MgMoAu2 (space group P4/mmm) by GGA-PBEsol -> density of states N(E) averaged over approximately E_F ± 0.2 eV 0.503 states/eV per atom, avg. Fermi velocity v_F 5.584 10⁵ m/s, arithmetic mean of the Voigt and Reuss shear moduli 49.50 GPa, Hill-averaged Young's modulus 133.9 GPa, elastic constant C11 202.6 GPa, elastic constant C12 97.60 GPa
BaMo2O4 (space group Imma) by HSE06 -> theoretical E_g^dir 2.650 eV, maximum spin magnetic moment on a single atom 1.904 μB
delafossite CuAlO2 (space group R-3m), uniaxial [11-20] strain of +1.6%, laterally clamped by GGA-PBEsol -> static ε_r 9.7 [observed: unstrained CuAlO2 (R-3m): static permittivity = 9.3 (single crystal, in the basal plane, infrared reflectance and fringe fit)]
Li2SiSe3 (space group Imm2) by AM05 -> conduction-band effective mass 0.39 m_0
NbRu2Pt (space group P4/mmm), shear strain of +2.25% between the [100] and [001] directions by HSE06 -> density of states N(E) averaged over approximately E_F ± 0.2 eV 0.466 states/eV per atom, avg. Fermi velocity v_F 6.518 10⁵ m/s, total energy per atom referenced to zero strain 5.419 meV/atom, shearing stress 5.392 GPa
BaSr2Pb3SeS5 (space group Cm) by HSE06 -> mean atomic volume 28.6 Å³/atom
AuBiOTe (space group P4/nmm) by HISS+SOC -> theoretical band gap 0.41 eV
LaLu2NO2 (space group P-3m1) by r²SCAN -> ρ_ab (phonon-limited, 300 K) 13.45 μΩ-cm, ρ_c (phonon-limited, 300 K) 32.45 μΩ-cm, λ_e-ph 0.167, electronic mean free path ℓ at 300 K 20.49 nm
Mg6Ir2Au (space group P-3m1) by GGA-PBEsol -> E_f -0.29 eV per atom
Zn4SSeTe2 (space group Amm2) by Stillinger-Weber (force field) (remark: without LO-TO splitting) -> highest optical phonon frequency at Γ 416 cm-1
Ir10NiPt (space group I4/mmm) by vdW-DF-cx -> density of states N(E) averaged over approximately E_F ± 0.4 eV 1.111 states/eV per atom
In2Al5As6Sb (space group R3m) by HISS -> theoretical E_g^dir 0.646 eV
Zn2TiSnO6 (space group R3) by HSE06 -> lowest zone-center optical phonon frequency (negative if imaginary) 100.2 cm-1
ZnSnP2 (space group P-4m2), (001)-plane biaxial strain: +1% by MS2 -> mean atomic volume 22.7 Å³/atom
Sc2TaNbGe2 (space group P-4m2) by PET-MAD-S 1.6 (machine-learned potential) (remark: doubtful: the cell is unstable against strain in DFT) -> elastic constant C11 104.1 GPa, elastic constant C12 137.7 GPa, elastic constant C13 47.42 GPa, elastic constant C33 190.9 GPa, elastic constant C44 49.04 GPa
cinnabar-type CdTe, (10-10)-plane biaxial strain: +1.2% by Stillinger-Weber (force field) (remark: without LO-TO splitting) -> highest optical phonon frequency at Γ 141 cm-1 [observed: unstrained CdTe (F-43m): highest zone-centre phonon = 141 cm⁻¹ (Raman scattering)]